Formula; Space group; System; expt.; Method; Remark; Result
Pb3ZrSn2O9; Amm2; -; -; DFT (PBE); -; formation energy per atom -1.7 eV/atom
Y3Cu2; P63/m; +2% biaxial strain in the (11-20) plane; -; DFT (PBEsol); -; "mean density of states in a window of roughly ±0.2 eV centred on EF 1.124 states/eV per atom; ΔE vs. the undeformed cell 3.113 meV/atom; direction-averaged in-plane stress σip (positive for tension) 1.225 GPa"
CuMn2BiSe4; Cm, #8; +2% [010] uniaxial strain; -; DFT-LDA; -; max. atomic spin moment ms 4.215 μB
monoclinic iron phosphate; -; -; -; PBE+U; -; total magnetic moment per atom 0.0 Bohr magnetons per atom
copper; -; -; bulk modulus = 140 GPa (cold-drawn); DFT (PBE); -; K0 144 GPa
SnPtS4; P2/m; -2.25% biaxial strain in the (001) plane; -; PBE+D3(BJ); -; "lattice parameter a 5.181 Å; lattice parameter b 3.547 Å; lattice constant c 6.316 Å; density 6.326 g/cm³; mean NN distance 2.422 Å; shortest Sn–neighbor distance in the first coordination shell 2.553 Å"
EuNb2O6; P4/mmm; +2% uniaxial strain along [001]; -; DFT (PBEsol); -; mean transverse strain ε_trans -0.547 %
fcc calcium; -; under uniaxial strain of -3% in the [001] direction, other dimensions fixed; -; r2SCAN meta-GGA; -; "mean density of states in a window of roughly ±0.2 eV centred on EF 1.187 states/eV per atom; ΔE vs. the undeformed cell 2.691 meV/atom; σ_uniaxial (tensile > 0) -0.671 GPa"
Ge9Si; R3m, #160; (0001) in-plane biaxial strain of -1%; -; DFT (PBE); -; theoretical Eg 0.0 eV
tungsten carbide; P63mc, #186; at the lattice parameters of WN; -; DFT (PBE); -; "mean NN distance 2.014 Å; average distance from the C site to its 4 nearest neighbors 2.061 Å"
KLiTaNbO6; R3; -; -; SevenNet-0 (machine-learned potential); without LO-TO splitting; maximum zone-center phonon frequency (no LO-TO splitting) 898 cm^-1
B1 lithium chloride; -; (001) in-plane biaxial strain of +1%; LiCl (Fm-3m): highest zone-centre phonon = 201 cm⁻¹ (film, far-infrared transmission); r2SCAN meta-GGA; without LO-TO splitting; maximum zone-center phonon frequency (no LO-TO splitting) 212 cm^-1
PdPt3Si4; Amm2, #38; +2% [010] uniaxial strain; -; DFT (PBEsol); -; theoretical Eg 0.0 eV
Hf2Au; I4/mmm; -; -; revPBE; -; minimum optical phonon frequency ω_min at the Γ point (imaginary modes negative) 87.49 cm^-1
antifluorite magnesium germanide; Fm-3m, #225; -; bulk modulus = 54.6 GPa (Voigt average from measured stiffnesses); r2SCAN meta-GGA; -; K0 56 GPa
Mg3Zn5O8; P3m1, #156; +2% [1-100] uniaxial strain; -; DFT (PBEsol); -; "harmonic mean of the directional hole effective masses 0.767 m_0; ΔE vs. the undeformed cell 1.729 meV/atom; σ_uniaxial (tensile > 0) 2.432 GPa"
Na2TaNbO6; P4/mmm, #123; (001) in-plane biaxial strain of -1%; -; HSE06@PBE; -; theoretical Eg (direct) 3.877 eV
SiGe; R-3m, #166; under biaxial strain of +1% in the (0001) plane, other dimensions fixed; Si0.5Ge0.5 (alloy, amorphous): optical gap = 1.45 eV (film, hydrogenated a-Si,Ge:H, about 50 at.% Ge, glow discharge, Tauc plot); PBE0@PBE; -; theoretical Eg 1.5 eV
SnSi5; I-4m2; on the lattice of GeSi5; -; PET-OMat-S (machine-learned potential); -; "shear modulus (VRH average) 45.80 GPa; Young's modulus (Voigt–Reuss–Hill average) 120.0 GPa; elastic stiffness constant C11 174.7 GPa; elastic stiffness constant C12 57.88 GPa; elastic stiffness constant C13 83.17 GPa; elastic stiffness constant C33 146.0 GPa"
Cd4SSe3; R3m, #160; -; -; PW91; -; V/N 29 A^3/atom
Ga3AlP2Bi2; Amm2, #38; -; -; MACE-MPA-0 (machine-learned potential); "doubtful: it relaxed to a cell whose proportions differ from the given one's by over 8%; without LO-TO splitting"; maximum zone-center phonon frequency (no LO-TO splitting) 381 cm^-1
CoHgAsBr; P3m1; -; -; DFT (PBEsol); -; theoretical Eg 0.0 eV
In2GeSiO7; Cm, #8; -; -; PBE+D3(BJ); -; CBM effective mass 0.30 m_0
Ga3Al2N2As3; R3m, #160; -2.25% [0001] uniaxial strain; -; DFT (PBE); -; "lattice parameter a 3.731 Å; lattice constant c 45.18 Å; density 4.718 g/cm³; mean NN distance 2.183 Å; shortest Al–neighbor distance in the first coordination shell 2.197 Å; largest Al–ligand distance in the first coordination shell 2.420 Å"
W3MoO12; P4; +2% biaxial strain in the (001) plane; -; PET-OMAD-S (machine-learned potential); -; V/N 14 A^3/atom
TaW2Si6; C2/m, #12; -; -; r2SCAN meta-GGA; -; V/N 14 A^3/atom
Zr3TiO8; C222; -0.75% biaxial strain in the (100) plane; -; DFT (PBE); doubtful: it includes the strain energy of another functional's geometry; ΔE vs. the undeformed cell 2.443 meV/atom
SnGeS2Se2; Pm, #6; +0.8% [001] uniaxial strain; -; DFT-LDA; -; "ΔE vs. the undeformed cell 0.509 meV/atom; σ_uniaxial (tensile > 0) 0.941 GPa"
In2Ga3AlP6; P3m1; -; -; PBE+D3(BJ); -; theoretical Eg (direct) 0.741 eV
Eu2Mn12P7; P-6, #174; -; -; PBE+U; -; V/N 13 A^3/atom
VMoC2; P4/mmm; -; -; r2SCAN meta-GGA; -; formation energy per atom -0.2 eV/atom
Li7SbO6; R3, #146; -; volume = 9.05 Å³/atom (diffraction); PET-OMAD-S+D3(BJ) (machine-learned potential); -; V/N 9 A^3/atom